DFT results

## Fe4LaSb12 (Im-3), +0.75% biaxial strain in the (111) plane
PBE results
total magnetic moment per atom: 0.1 μ_B/atom

## CoLa2O6Sc (P4/mmm), at 3 GPa
PBEsol results
total magnetic moment per atom: 0.1 μ_B/atom

## Lu2O6TiY (R32)
PBEsol results
total magnetic moment per atom: 0.1 μ_B/atom

## Zr4CrN5 (I4/m)
PBEsol results
total magnetic moment per atom: 0.3 μ_B/atom

## PtS2Se2V (P-3m1), +0.8% biaxial strain in the (0001) plane
PBE+D3(BJ) results
total magnetic moment per atom: 0.2 μ_B/atom

## Co3Cu3Sb2 (P4mm)
LDA results
total magnetic moment per atom: 0.0 μ_B/atom

## As2K2NiO7 (P21212)
r2SCAN results
total magnetic moment per atom: 0.2 μ_B/atom

## CrNaSe2 (R-3m), +1.5% uniaxial strain along [1-100], other dimensions held
PBEsol results
total magnetic moment per atom: 0.8 μ_B/atom
experimental value: unstrained CrNaSe2 (R-3m): saturation moment per atom 0.75 μB (single crystal, in a saturating field, 2 K, SQUID magnetometry)

## Mn3Sn2V3 (Pm), +1% uniaxial strain along [010]
LDA results
total magnetic moment per atom: 0.3 μ_B/atom

## Pt3SSe7V (P3m1)
LDA results
total magnetic moment per atom: 0.1 μ_B/atom

## VNbO4 (Cmmm), -2% uniaxial strain along [100]
PBEsol results
total magnetic moment per atom: 0.3 μ_B/atom

## Cl5O4Re2 (P1), +1.5% biaxial strain in the (001) plane
HSE06@PBE results
total magnetic moment per atom: 0.1 μ_B/atom

## TiCrN2 (P4/mmm), -2.4% biaxial strain in the (110) plane
r2SCAN+rVV10 results
total magnetic moment per atom: 0.6 μ_B/atom

## Ge3Mn4Si (R3), +3% biaxial strain in the (11-20) plane
PBE results
total magnetic moment per atom: 1.0 μ_B/atom

## Co3Ir (P4/mmm), on the lattice of Co3Cu
vdW-DF-cx results
total magnetic moment per atom: 0.9 μ_B/atom

## MnO2Zn (P3m1), -3% biaxial strain in the (0001) plane
PBEsol results
total magnetic moment per atom: 1.2 μ_B/atom